Computed values

tetragonal Co3Rh5 (space group P4/mmm, tetragonal), lattice fixed to that of Co3Pd5 / GGA-PBEsol / average nearest-neighbor distance: 2.611 angstrom / average distance from the Rh site to its 12 nearest neighbors: 2.662 angstrom
monoclinic K3Ba6SbAs2O3 (space group C2/m, monoclinic) / HLE16 / electron effective mass m*: 0.32 m₀
tetragonal Sc2HfTiRu2Co2 (space group P4mm, tetragonal), +3.38% shear deformation between [001] and [110] / MGGAC / calculated E_gap: 0.00 eV
orthorhombic CoCu3 (space group Cmcm, orthorhombic), uudd state / r²SCAN (remark: doubtful) / E − E(parallel-spin start): 103.8 meV per Co atom
C4H10N2O2 (space group Pnma), -0.8% biaxial strain in the (100) plane / HSE06+D3 / electron effective mass m*: 2.07 m₀
Ba3Bi2O7 (space group I4/mmm) / SCAN / calculated E_gap: 0.00 eV
monoclinic ordered Al0.5Ga0.5Te (space group Cm, monoclinic), (001) biaxial strain, ε = -3% / DD-r2SCANH / calculated E_gap: 1.91 eV
trigonal Co6PdGe4 (space group P3m1, trigonal) / GGA-PBEsol / E_form: -0.12 eV/atom
Na2HgMnCl6 (space group R3), no spin / SCAN (remark: doubtful: it includes the strain energy of another functional's geometry) / E − E_FM (FM-initialized reference): 3145 meV per Mn atom
orthorhombic MoWCo4Ni2 (space group Cmmm, orthorhombic), (010) biaxial strain, ε = -2.4% / r2SCAN+rVV10 / average volume per atom: 11.0 A^3/atom
trigonal Co2Ga3 (space group P-3m1, trigonal), -1% axial strain in the [0001] direction / SevenNet-0 (machine-learned potential) / energy difference ΔE with respect to the unstrained lattice: 0.898 meV atom⁻¹ / tension-positive uniaxial stress: -2.133 GPa
monoclinic C8H2Cl4O4 (space group C2/m, monoclinic) / HSE06+D3 (remark: doubtful) / electron effective mass m*: 2.06 m₀
tetragonal Sc4AsSe3 (space group I4/mmm, tetragonal) / GGA-PBEsol / E_form: -1.65 eV/atom
YRuZn4 (space group F-43m) / OFR2 / density of electronic states g(E) within roughly 0.2 eV on either side of the Fermi level: 0.587 states/eV per atom
Rb2InGaAs2O (space group Cm), at 4 GPa / r²SCAN / average volume per atom: 23.6 A^3/atom
trigonal HfV2SiC4 (space group P3m1, trigonal), under an applied pressure of 4 GPa / TPSS / density of electronic states g(E) within roughly 0.2 eV on either side of the Fermi level: 0.615 states/eV per atom
rhombohedral Y2ScGaO6 (space group R-3, rhombohedral), lattice fixed to that of Y2ScAlO6 / GGA-PBEsol / optical absorption threshold at 10 per micron: 5.293 eV / optical reflectance for 589 nm light: 14.60 % / n at 589 nm: 2.237 / optical extinction coefficient at a wavelength of 589 nm: 0.000 / n at 193 nm: 3.060 / optical extinction coefficient at a wavelength of 193 nm: 1.053
tetragonal Zr4MnPd3 (space group P4/mmm, tetragonal) / GGA-PBEsol (remark: without LO-TO splitting) / top zone-centre optical mode: 236 cm⁻¹
monoclinic tin(IV) fluoride (SnF4) (space group C2/c, monoclinic), under an applied pressure of 3 GPa / HSE06+D3 / average volume per atom: 11.1 A^3/atom [experiment: SnF4 (I4/mmm) at ambient pressure: volume = 13.01 Å³/atom (diffraction)]
tetragonal Pb4CdSeTe4 (space group I4/mmm, tetragonal) / SevenNet-l3i5 (machine-learned potential) / average volume per atom: 33.6 A^3/atom
rhombohedral PbZn6Te7 (space group R3m, rhombohedral), lattice fixed to that of CdZn6Te7 / HSE / calculated E_gap: 1.27 eV
cubic Zr4Fe7Ge6 (space group Im-3m, cubic) / r²SCAN / length of lattice vector a: 8.050 angstrom / mass per unit volume: 7.585 g/cm3 / average nearest-neighbor distance: 2.590 angstrom / minimum first-shell distance around Fe: 2.510 angstrom / longest center-to-vertex distance in the Fe coordination polyhedron: 2.526 angstrom
Pb3Nb2O8 (space group R-3m), on the lattice of Ba3Nb2O8 / MS2 / electron effective mass m*: 1.61 m₀
orthorhombic Co5Fe (space group Cmmm, orthorhombic) / GGA-PBEsol / density of electronic states g(E) within roughly 0.2 eV on either side of the Fermi level: 0.996 states/eV per atom / spin polarization ratio near the Fermi energy: -64.31 % / largest local spin magnetic moment μ_spin: 2.594 μ_B